Q: What does SevenNet-0 (machine-learned potential) give for Mg2SnSiN4 (I-4, #82)?
A: The softest optical mode frequency at q = 0 (negative if unstable) is 218.2 cm⁻¹.

Q: What does PET-OMat-S (machine-learned potential) give for CuGaSSe (P3m1, #156) (remark: without LO-TO splitting)?
A: The highest-frequency Γ mode without LO–TO splitting is 273 cm⁻¹.

Task: estimate the PBE result for a (100)-oriented film of Pt3Au2Cu (≈9-Å-thick layer with the outermost Au substituted by In, indices in the ordered crystal's lattice basis) (remark: doubtful).
Answer: electronic DOS in a window of about ±0.2 eV centered on the Fermi energy 0.569 states/eV per atom

Q: What does PBEsol give for La substituting for Sr (12-fold site) in n = 2 Ruddlesden–Popper Sr3Ti2O7 (1 of 12 replaced)?
A: The unit cell dimension a is 3.892 angstrom, the c-axis lattice parameter is 20.20 angstrom, the doped-site bond distance d_avg, averaged over the 12 nearest neighbours is 2.705 angstrom and the relative change in volume per atom is 0.119 %.

Q: What does LDA give for the delta-AuSn(11-20) surface (P63/mmc, #194) (slab thickness = 6.5 Å)?
A: The electronic DOS in a window of about ±0.4 eV centered on the Fermi energy is 0.586 states/eV per atom.

Task: estimate the PBE result for the ScTaC2(11-20) surface (R-3m, #166) (slab thickness = 6.3 Å) (remark: doubtful).
Answer: electronic DOS in a window of about ±0.2 eV centered on the Fermi energy 0.188 states/eV per atom

Q: What does PBEsol give for neutral interstitial Pb in PbFe2TiO6 (R3, #146) (relative to the pure elements, supercell of 40 atoms) (remark: doubtful)?
A: The ΔE_f is 3.2 eV.

Task: estimate the r2SCAN result for a neutral Ta vacancy in WTaO4 (P-421m) (24-atom cell).
Answer: mean outward relaxation of the nearest neighbours around the defect 0.108 angstrom and largest host-atom relaxation distance 0.396 angstrom

Task: estimate the PBE+D3(BJ) result for Si substituting for B (site 4 of 4) in ScB3N4 (Imm2, #44) (with 8.33% silicon).
Answer: unit cell dimension a 2.662 angstrom, length of lattice vector b 25.10 angstrom, c-axis lattice parameter 4.426 angstrom, doped-site bond distance d_avg, averaged over the 3 nearest neighbours 1.694 angstrom and relative change in volume per atom -0.906 %

Experimentally, YTaO4 (C2/c) has b = 10.931 Å (powder X-ray diffraction, on the paper's own axes). Experimentally, YTaO4 (phase not stated) has a density of 7.5 g/cm³ (Nb-activated phosphor).
Q: What does PBE give for M-YTaO4 (C2/c)?
A: The unit cell dimension a is 7.008 angstrom, the length of lattice vector b is 11.05 angstrom, the c-axis lattice parameter is 5.087 angstrom, the calculated density is 7.399 g/cc, the average nearest-neighbour interatomic distance is 1.977 angstrom and the cell angle beta (conventional cell) is 130.5 °.

Q: What does optB88-vdW give for a 2D sheet of InGaSe2 (P63mc, #186) (2-layer) (remark: doubtful)?
A: The E_vac − E_VBM is 6.0 eV.

Q: What does PBEsol give for a neutral Se antisite on the Ga site (site 2 of 2) in defect chalcopyrite HgGa2Se4 (35-atom supercell) (remark: doubtful: the result may have an error that comes from the set-up or the analysis)?
A: The maximum site-projected spin moment is 0.217 μB.